* NbMoAlC in P-6m2: DFT (r2SCAN) density of states within about 0.2 eV of the Fermi level 0.403 states/eV per atom, shear modulus (Hill average) 125.7 GPa, Young's modulus (Hill average) 309.8 GPa, elastic constant C11 342.6 GPa, elastic constant C12 83.02 GPa, elastic constant C13 142.2 GPa
* cubic diamond (carbon), +1.6% uniaxial strain along [001]: PET-OMAD-S (machine-learned potential) lowest optical phonon at the zone centre (negative if imaginary) 1258 cm⁻¹, mean lattice thermal conductivity at 300 K 1926 W/(m K), lattice thermal conductivity across the c axis at 300 K 1905 W/(m K), lattice thermal conductivity along the c axis at 300 K 1968 W/(m K), mean lattice thermal conductivity at 300 K with a single isotope of each element 2594 W/(m K) [expt.: unstrained C (diamond, Fd-3m): thermal conductivity = 2000 W/(m K) (293 K), thermal conductivity = 2000 W/(m K) (type I)]
* Ti2VCN2 in I4mm: DFT (PBEsol) (remark: without LO-TO splitting) top optical phonon 668 cm⁻¹
* zinc blende aluminium arsenide, -1.5% biaxial strain in the (001) plane: GFN1-xTB (tight binding) volume 21 Å³ per atom [expt.: unstrained AlAs (F-43m): volume = 22.67 Å³/atom (diffraction)]
* B2NAs in P-4m2: DFT (PBEsol) (remark: without LO-TO splitting) top optical phonon 837 cm⁻¹
* zinc blende boron monoarsenide: DFT (PBEsol) lattice constant a 4.781 Å, density 5.212 g/cm³, mean distance to the nearest neighbour 2.070 Å, shortest distance from As to its first shell of neighbours 2.070 Å, longest distance from As to its first shell of neighbours 2.070 Å [expt.: a = 4.777 Å (cubic, 298 K), density = 5.22 g/cm³ (zincblende, 300 K)]
* cubic SrF2 in Fm-3m: RPBE computed smallest direct gap 6.808 eV
* BaAu2 in P6/mmm, -1% biaxial strain in the (10-10) plane: optB88-vdW computed band gap 0.0 eV
* Rb6TeSe2 in Immm: PET-OMAD-S (machine-learned potential) volume 44 Å³ per atom
* TaMo3 in P4/mmm: DFT (r2SCAN) energy of formation -0.1 eV per atom
* TiTa2NbN4 in I-4m2: DFT (PBEsol) (remark: without LO-TO splitting) top optical phonon 630 cm⁻¹
* hexagonal tantalum diboride: PET-OMAD-S (machine-learned potential) volume 9 Å³ per atom [expt.: volume = 8.81 Å³/atom (diffraction)]